HfMnFeP2 (F222) by PBEsol+DMFT => calculated electronic band gap 0.00 eV
CdPt5Sb (P4/mmm) by TM => calculated electronic band gap 0.00 eV
Pt3SSe5 (R3) by HSE06+D3(BJ) (remark: doubtful: it relaxed to a cell whose proportions differ from the given one's by over 8%) => calculated electronic band gap 0.00 eV
AuGaSTe (I212121), at the lattice parameters of AgGaSTe by DFT (r2SCAN) (remark: doubtful: the gap is so narrow that the bands may be crossed or inverted) => calculated electronic band gap 0.02 eV
Zr2VMo2 (R-3m), on the lattice of Ti2VMo2 by r²SCAN+SOC => calculated electronic band gap 0.00 eV
CaZn2Al2 (P4/nmm) by hybrid DFT (HSE06) => calculated electronic band gap 0.00 eV
Cd3Mg2SeTe4 (I-4m2) by DFT-PBEsol => calculated electronic band gap 1.03 eV
KS (Immm) by B1WC => calculated electronic band gap 2.76 eV
Pb5Se4Te (C2/m), +1.5% uniaxial strain along [001] by HISS => calculated electronic band gap 0.84 eV
ZnTa2O6 (P42/mnm) by r²SCAN+D3(BJ) => calculated electronic band gap 3.46 eV [observed: ZnTa2O6 (Pbcn): band gap 4.36 eV]
BeZn3Te4 (R3m) by DFT (LDA) => calculated electronic band gap 1.39 eV
marcasite-type NiSb2 by HSE03 => calculated electronic band gap 0.00 eV
LaLuCu2O2Te2 (P4mm) by DFT-PBEsol => calculated electronic band gap 1.16 eV
SrC2 (P42/mnm) by GW (G₀W₀@PBE) => calculated electronic band gap 3.85 eV
La6SnPbO4 (Cmmm) by hybrid DFT (HSE06) => calculated electronic band gap 0.00 eV
Ti2HgIBr3 (Cm) by hybrid DFT (HSE06) => calculated electronic band gap 0.65 eV
chalcopyrite ZnGeAs2, -1% axial strain in the [100] direction by hybrid DFT (HSE06) => calculated electronic band gap 1.02 eV [observed: unstrained ZnGeAs2 (I-42d): band gap 1.15 eV]
TiReSn2S8 (C2/m) by HSEsol+SOC => calculated electronic band gap 0.00 eV
ordered TaAs0.5P0.5 (R3m) by HSE12s => calculated electronic band gap 0.00 eV
Pb2Mg2STe2Se (Amm2) by rSCAN => calculated electronic band gap 0.23 eV
MoZrSnSe6 (R3) by HISS+SOC (remark: doubtful: the gap is so narrow that the bands may be crossed or inverted) => calculated electronic band gap 0.09 eV
Cs2AuH (R-3m) by WC+SOC => calculated electronic band gap 1.86 eV
CuCd2GaSe4 (I-42m) by GW (G₀W₀@r²SCAN) => calculated electronic band gap 0.80 eV
Ba4PbO5 (I4) by optB88-vdW => calculated electronic band gap 2.34 eV